YRh3C in Pm-3m (+3% uniaxial strain along [111]) was studied in PBEsol (remark: without LO-TO splitting), where its ω_max(Γ) equals 380 cm⁻¹.
Pb2VReO6 in C2/m was studied in PBE+U, where its net spin moment equals 0.2 μB/atom.
In8Te3Se3S2 in P3m1 was studied in HSE06@PBE, where its theoretical lowest direct bandgap equals 0.569 eV.
Within WC, a 2D slab of WMoS3Te (remark: doubtful) is found to have a valence band maximum below the vacuum level of 5.9 eV.
SiSe2 in Ibam (on the lattice of SiS2) was studied in PBE+D3(BJ) (remark: without LO-TO splitting), where its ω_max(Γ) equals 512 cm⁻¹. In experiments on unstrained SiSe2 (bulk chain structure of edge-sharing tetrahedra, Ibam), the highest zone-centre phonon is 515 cm⁻¹ (Raman).
ZnHgTe2 in R3m (+1% biaxial strain in the (0001) plane) was studied in r²SCAN+SOC, where its V/N equals 32 Å³/atom.
Na6Li2CrO6 in R-3 was studied in PBE+U, where its V/N equals 12 Å³/atom.
CaZrO3 in P4mm was studied in PBEsol, where its m_e* equals 0.65 m₀.
BeZnTe2 in P3m1 was studied in GLLB-SC, where its m_e* equals 0.35 m₀.
Within SevenNet-0 (machine-learned potential), CoNiAl in F-43m is found to have a frequency of the lowest Γ-point optical mode (negative values denote imaginary frequencies) of 214.0 cm⁻¹.
Within PBEsol, Cs2KYCl6 in Fm-3m is found to have a V/N of 34 Å³/atom.
Within PBE, CaLaPd4Ge4 in C2/m is found to have an average DOS within approximately ±0.2 eV of the Fermi level of 0.546 states/eV per atom.
Within PET-MAD-S 1.6+D3(BJ) (machine-learned potential), KGaSTe in R3m is found to have an elastic stiffness c44 of 18.63 GPa.
Within PBE, fluorite-type SiO2 in Fm-3m (remark: doubtful) is found to have a low-frequency dielectric constant of 43. Measurements on SiO2 (amorphous) find a static permittivity of 3.75 (300 K).
Within PBE, AuAgSn2 in P-6m2 is found to have a V/N of 24 Å³/atom.
A 2D slab of GaSbTe3 was studied in HSE06@PBE, where its electron affinity χ equals 4.5 eV.
Within LDA, ZrTiSe4 in P2/m (+0.5% biaxial strain in the (100) plane) is found to have a V/N of 22 Å³/atom. As measured, unstrained ZrTiSe4 (P2/m) has a volume of 23.13 Å³/atom (diffraction).
CsCuCl3 in C222_1 was studied in PBEsol, where its m_e* equals 3.62 m₀.
Within PBE0@PBE, a 2D slab of BiSbTe3 (+0.5% biaxial strain in its plane) is found to have a theoretical energy band gap of 1.7 eV.
Within LDA, CaF2-type NiSi2 (-1.5% uniaxial strain along [001]) (remark: without LO-TO splitting) is found to have an ω_max(Γ) of 354 cm⁻¹.
Co6PtNi in P-6m2 was studied in r2SCAN, where its net spin moment equals 1.5 μB/atom.
Within LDA, rutile SnO2 (remark: without LO-TO splitting) is found to have an ω_max(Γ) of 745 cm⁻¹. Experimentally, it has a highest zone-centre phonon of 773 cm⁻¹ (rutile (cassiterite), Raman).
YScBi2O6 in R3 was studied in MACE-MPA-0 (machine-learned potential), where its bulk modulus K equals 127 GPa.
Ir3Ag2Cu in P3m1 (on the lattice of Co3Ag2Cu) was studied in PBE, where its theoretical energy band gap equals 0.0 eV.